First-principles data

PBEsol predicts that half-Heusler MgAuSn (F-43m, cubic) has a C44 of 34.96 GPa, a Voigt-Reuss-Hill Poisson ratio ν<sub>VRH</sub> of 0.327, a polycrystalline longitudinal elastic wave velocity v<sub>l</sub> of 3.733 km/s, a speed of sound (shear waves, polycrystal) of 1.893 km/s and a θ<sub>D</sub> from elastic constants of 225.4 K.

PBEsol predicts that SnCdS<sub>2</sub> (P4/mmm, tetragonal) (using the SnGeS<sub>2</sub> cell parameters) has a near-Fermi-level density of states (DOS, window half-width ≈ 0.2 eV) of 0.191 states/eV per atom.

PBE+D3(BJ) gives Ga2SeS (P-6m2) (+1% uniaxial strain along [1-100]) a CBM effective mass of 0.16 m0.

r2SCAN gives TaNbCo6 (P-6m2) a near-Fermi-level density of states (DOS, window half-width ≈ 0.2 eV) of 0.812 states/eV per atom.

PET-MAD-S 1.6 (machine-learned potential) gives tin dioxide (P3<sub>2</sub>21, trigonal) (external pressure of 16 GPa) an atomic volume of 11.0 Å³/atom. In experiments on SnO2 (P42/mnm) at ambient pressure, the volume is 11.92 Å³/atom (diffraction).

PBEsol predicts that a two-dimensional structure of ordered Ge<sub>0.5</sub>Sn<sub>0.5</sub>Se<sub>2</sub> has a conduction band minimum below the vacuum level of 5.52 eV.

PBE gives ZnPdO<sub>2</sub> (Pmna, orthorhombic) a m<sub>h</sub>* (harmonic average over directions) of 1.225 m0.

rev-vdW-DF2 predicts that HgCl (I4/mmm) (-2% biaxial strain in the (100) plane) (remark: doubtful) has a m<sub>h</sub>* (harmonic average over directions) of 1.037 m0.

r2SCAN predicts that ordered W<sub>0.5</sub>Mo<sub>0.5</sub> (Cmmm, orthorhombic) ((100) plane strained biaxially by +2%, remaining dimensions unchanged) (remark: doubtful: it includes the strain energy of another functional's geometry) has an energy relative to the unstrained structure of 4.841 meV atom⁻¹.

RPBE predicts that L21 NbRu<sub>2</sub>Al has an atomic volume of 15.1 Å³/atom. In the lab, NbRu2Al (Fm-3m) shows a volume of 14.43 Å³/atom (diffraction).

PBE predicts that La<sub>2</sub>CoCuSb<sub>4</sub> (P-4m2, tetragonal) has a near-Fermi-level density of states (DOS, window half-width ≈ 0.2 eV) of 0.670 states/eV per atom, an electron spin polarization in an energy window around E<sub>F</sub> of -34.23 % and a maximum atom-resolved spin moment of 0.833 Bohr magnetons.

optB88-vdW gives AgCu2In (F-43m) an atomic volume of 16.1 Å³/atom.

LDA gives PbSn<sub>3</sub>O<sub>4</sub> (Cm, monoclinic) (external pressure of 1 GPa) an atomic volume of 16.6 Å³/atom.

rigid-ion Morse (force field) predicts that ordered Sn<sub>0.5</sub>Si<sub>0.5</sub>O<sub>2</sub> (I4<sub>1</sub>md, tetragonal) ((001)-plane biaxial strain: -1.2%) has an energy relative to the unstrained structure of 3.753 meV atom⁻¹ and an average in-plane stress (tensile positive) of -4.976 GPa.

LDA predicts that ordered Ge<sub>0.25</sub>Si<sub>0.75</sub>O<sub>2</sub> (P3, trigonal) ([0001] axis strained uniaxially by -0.8%) has a calculated smallest valence-to-conduction band gap at the same k-point of 4.908 eV.

PBEsol gives CsSn2AsBr2 (P-6m2) a Hill-averaged shear modulus G<sub>H</sub> of 12.30 GPa, a VRH Young's modulus of 32.53 GPa, a C11 of 37.31 GPa, a C12 of 22.59 GPa, a C13 of 25.27 GPa and a C33 of 63.52 GPa.